When trigonal C2Si3Sn in P3m1, #156 is calculated with DFT-HSE06, the K_0 is 134 GPa.

When trigonal Cu3Ga2Ti5 in P3m1, #156 is calculated with PET-OMat-S (machine-learned potential), the C44 is 38.58 GPa, the ν (Hill average) is 0.408, the longitudinal wave speed c_L in a polycrystal is 4.393 km/s, the polycrystalline shear wave velocity is 1.732 km/s and the θ_D from the mean sound velocity is 234.3 K.

We ran DFT-HSE06 on orthorhombic FeHf2Si in Pmmn, #59 (remark: doubtful) and found that its ΔE_f is -0.46 eV per atom.

We ran DFT (LDA) on CO2 in Pa-3 (at 3 GPa) and found that its average electron effective mass is 0.77 m₀.

We ran DFT-HSE06 on tetragonal BST50 (BaSrTi2O6) in P4mm, #99 and found that its theoretical smallest direct gap is 3.693 eV. As measured, BaSrTi2O6 (alloy, Pm-3m) has a smallest direct gap of 3.96 eV (film, optical transmittance).

When tetragonal manganese distannide (MnSn2) in I4/mcm, #140 (+2.4% equibiaxial strain in (110), other strain components zero) is calculated with DFT-PBEsol, the electronic density of states near the Fermi level (within about 0.2 eV) is 0.585 states/eV per atom, the spin polarisation in the vicinity of the Fermi level is -23.05 %, the maximum atom-resolved spin moment is 2.461 μB, the ΔE vs. the undeformed cell is 13.20 meV per atom and the mean in-plane stress (negative in compression) is 4.568 GPa. Measurements on unstrained MnSn2 (tetragonal, I4/mcm) find an ordered moment of 2.33 μB (for Mn, 4.2 K).

When trigonal H2SSr2 in P-3m1, #164 is calculated with PET-MAD-S 1.6 (machine-learned potential), the lowest zone-center optical phonon frequency (negative if imaginary) is 105.0 cm-1.

We ran evGW0@r2SCAN on triclinic ClCsI5Nb in P1, #1 (in the RbNbI5Cl lattice) and found that its theoretical smallest direct gap is 1.933 eV.

We ran DFT (LDA) on hexagonal Fe3Se2Sn in P6_3/mmc, #194 and found that its volume per atom is 17.4 Å^3/atom.

When rhombohedral Au2Mg3 in R-3m, #166 is calculated with SOGGA11, the electronic density of states near the Fermi level (within about 0.2 eV) is 0.387 states/eV per atom.

We ran DFT (LDA) on half-Heusler TiNiPb in F-43m and found that its Voigt–Reuss–Hill shear modulus is 66.60 GPa, its VRH-averaged elastic modulus E is 173.6 GPa, its C11 is 248.9 GPa, its C12 is 96.17 GPa and its C44 is 60.79 GPa.

When tetragonal Co4FeMn5 in P4/mmm, #123 is calculated with SOGGA, the ΔE_f is 0.04 eV per atom.

We ran DFT-HSE06 on tetragonal La2O2Sb2TiZn in P-4m2, #115 and found that its lowest zone-center optical phonon frequency (negative if imaginary) is 62.44 cm-1.

We ran HSE06+D3(BJ) on Zr2Sn3S4Se6 in P3m1 and found that its theoretical band-gap energy is 1.01 eV.

We ran LAK on cubic AlInTe3 in Pm-3m, #221 and found that its ΔE_f is 0.09 eV per atom.

When Pb2Cd3SeTe4 in I4mm is calculated with DFT-PBEsol, the ΔE_f is -0.30 eV per atom.

We ran PET-OMat-S (machine-learned potential) on tetragonal AuPPt5 in P4/mmm, #123 and found that its lowest zone-center optical phonon frequency (negative if imaginary) is 41.98 cm-1.

When tetragonal PSiTa in P4/nmm, #129 is calculated with GAM, the ΔE_f is -0.58 eV per atom.

We ran DFT-PBEsol on Ba6Zn2GaIn3 in Immm and found that its ΔE_f is -0.31 eV per atom.

When orthorhombic Al2Cu4NiTi in Pmmm, #47 (biaxial ε_∥ = -1%, (010) plane) is calculated with DFT-HSE06, the theoretical band-gap energy is 0.00 eV.

When tetragonal HgMg2S4Zn in I-42m, #121 is calculated with DFT-r2SCAN, the orientationally averaged effective hole mass (harmonic average) is 0.498 m₀.

When a sheet of Ge2Bi2S5 (on the lattice of Ge2Bi2Se5) is calculated with DFT-HSE06, the electron affinity is 5.48 eV.

We ran DFT-HSE06 on Ca4Sb2S in I-42d (+1% biaxial strain in the (001) plane, other dimensions held) and found that its theoretical smallest direct gap is 1.784 eV, its ΔE vs. the undeformed cell is 1.734 meV per atom and its mean in-plane stress (negative in compression) is 0.984 GPa.

We ran PET-MAD-S 1.6 (machine-learned potential) on tetragonal Cd4PbS5 in I4/mmm, #139 and found that its lowest zone-center optical phonon frequency (negative if imaginary) is 38.68 cm-1.